Q: What does PBEsol give for PtPdNi2Ge4 (Pm, monoclinic) (-1.2% uniaxial strain along [010])?
A: The a is 5.549 Å, the lattice constant b is 3.523 Å, the c is 5.986 Å, the density is 10.06 g cm⁻³, the nearest-neighbor distance averaged over all atoms is 2.410 Å and the shortest center-to-vertex distance in the Pt coordination polyhedron is 2.408 Å.

Q: What does PBE+D3(BJ) give for a 2D sheet of ordered In0.5Ga0.5Se (remark: doubtful)?
A: The valence band maximum below the vacuum level is 6.0 eV.

Q: What does PBEsol give for cubic K2ReCl6?
A: The volume is 26 Å^3/atom.
Experiment gives K2ReCl6 (Fm-3m) a volume of 26.64 Å³/atom (diffraction).

Task: estimate the PBEsol result for BaSnCO (P3m1) (at 4 GPa).
Answer: a 3.712 Å, c 6.458 Å, density 6.122 g cm⁻³, nearest-neighbor distance averaged over all atoms 2.198 Å, shortest center-to-vertex distance in the Ba coordination polyhedron 2.384 Å and maximum first-shell bond length around barium 2.384 Å

Task: estimate the PBE result for Pb6S5Se (P-3m1, trigonal) (remark: doubtful).
Answer: CBM effective mass 0.15 m0

Task: estimate the SevenNet-l3i5 (machine-learned potential) result for fcc Fe (Fm-3m, cubic).
Answer: volume 11 Å^3/atom
Experiment gives it a volume of 11.58 Å³/atom (diffraction).

Task: estimate the LDA result for LaScSb2O6 (R3m, rhombohedral).
Answer: CBM effective mass 0.70 m0

Task: estimate the PBE result for rocksalt PbTe (Fm-3m, cubic).
Answer: calculated bandgap 0.7 eV
Experiment gives PbTe (Fm-3m) a band gap of 0.32 eV (298 K).

Task: estimate the PBE+D3(BJ) result for HfTaSi2O8 (C2/m, monoclinic) (-2.25% biaxial strain in the (100) plane, other dimensions held) (remark: doubtful).
Answer: electronic density of states near the Fermi level (within about 0.4 eV) 0.080 states/eV per atom

Task: estimate the MACE-MPA-0 (machine-learned potential) result for Cd5Zn2SSe6 (R3m, rhombohedral) (+4.5% biaxial strain in the (10-10) plane).
Answer: volume 29 Å^3/atom

Task: estimate the r2SCAN result for B1 NbC.
Answer: volume 11 Å^3/atom
As measured, it has a volume of 11.16 Å³/atom (diffraction).

Task: estimate the PBEsol result for Ga2AlP2Sb (P3m1, trigonal).
Answer: min. optical phonon freq. at Γ (imag. as negative) 50.37 cm⁻¹